DFT-LDA gives IrRh₂Al₃ (space group C2/m) (-3.6% biaxial strain in the (001) plane, other dimensions held) (remark: doubtful: the average over energy may be far from the value at the Fermi level itself, and can even change the other way) an electronic DOS in a window of about ±0.4 eV centered on the Fermi energy of 0.255 states/eV per atom.
DFT (PBEsol) predicts that CuAu-ordered Ga₀.₅Al₀.₅N has a calculated smallest direct gap of 2.671 eV.
As measured, Ge0.25Si0.75 (diamond-type random alloy, Fd-3m) has a highest zone-centre phonon of 502 cm⁻¹ (film, 300 K, Raman scattering). DFT (PBEsol) predicts that ordered Ge₀.₂₅Si₀.₇₅ (space group P3m1) (+2% biaxial strain in the (10-10) plane) (remark: without LO-TO splitting) has a highest Γ-point phonon frequency of 477 1/cm.
Experimentally, PdS2 (Pbca) has a formation enthalpy of -19.4 kcal/mol (298 K). PBE+D3(BJ) predicts that PdS₂ (space group P6₃/mmc) has a ΔHf of 0.01 eV per atom.
PBE+D3(BJ) gives CdAl₂O₄ (space group I4̄) (at 4 GPa) a calculated band gap Eg of 2.91 eV.
PET-OMat-S (machine-learned potential) predicts that CoSnF₆ (space group Fm3̄m) has a bulk elastic modulus of 77 GPa.
DFT (PBEsol) gives MnFe₂Ni₃ (space group Pmmm) (-3.6% biaxial strain in the (100) plane) a magnetization M of 1.29 μ_B/atom.
DFT (PBEsol) gives HfWTi₂O₈ (space group Pm) (-0.5% biaxial strain in the (001) plane) a longest center-to-vertex distance in the Ti coordination polyhedron of 2.038 Å and an ε⊥ (normal to the (001) plane) of 0.661 %.
PW91 predicts that rock-salt VN (space group Fm3̄m) has an electronic DOS in a window of about ±0.2 eV centered on the Fermi energy of 0.865 states/eV per atom and a Fermi-surface average of vF of 4.332 10⁵ m/s.
DFT (PBEsol) predicts that SiPb (space group I4̄m2) has a mass density of 8.339 g/cm³, a mean nearest-neighbour distance of 2.861 Å, a lattice parameter along the a axis of 5.509 Å, a unit cell dimension c of 3.087 Å and a mean bond length between the Pb site and its 6 nearest neighbours of 2.936 Å.
PBE+rVV10L gives hexagonal-diamond Ge (space group P6₃/mmc) (-3% biaxial strain in the (0001) plane, other dimensions held) a calculated band gap Eg of 0.00 eV.
DFT (PBE) predicts that ordered Hf₀.₅Zr₀.₅Ge₀.₅Si₀.₅O₄ (space group I4̄) (+0.75% uniaxial strain along [100]) has an E(ε) − E(0) of 0.465 meV per atom and a uniaxial stress σ (positive in tension) of 2.137 GPa.
DFT (PBE) gives Hf3GeO8 (space group Amm2) (remark: doubtful) a hole conductivity effective mass (directional harmonic mean) of 1.619 m₀.
RPBE predicts that GePb₃C₃Sn (space group Pm) (-1% biaxial strain in the (100) plane) has an electronic DOS in a window of about ±0.2 eV centered on the Fermi energy of 0.169 states/eV per atom.
MACE-MPA-0 (machine-learned potential) predicts that MgZnSiO₄ (space group Imma) (-1.2% uniaxial strain along [010]) has an average volume per atom of 9.9 Å³/atom.
DFT-LDA gives Ru3Ir (space group Pmm2) a ΔHf of -0.04 eV per atom.